First-principles data

Q: What does PET-OMat-S (machine-learned potential) give for hexagonal La3Hg in No. 194?
A: The formation energy is -0.20 eV per atom.

Q: What does rev-vdW-DF2 give for trigonal ordered MoS0.25Se1.75 in No. 156 (remark: doubtful)?
A: The mean electron effective mass is 0.64 electron masses.

Task: estimate the PBEsol result for Pb2SeTe in R-3m.
Answer: computed band gap 0.41 eV
As measured, PbSe0.5Te0.5 (alloy, Fm-3m) has a band gap of 0.3 eV (300 K, optical gap).

Q: What does PBEsol give for Na2CaOF2 in P4/mmm (+1% biaxial strain in the (001) plane, other dimensions held)?
A: The energy relative to the unstrained cell is 0.722 meV/atom and the mean in-plane stress, positive in tension is 1.070 GPa.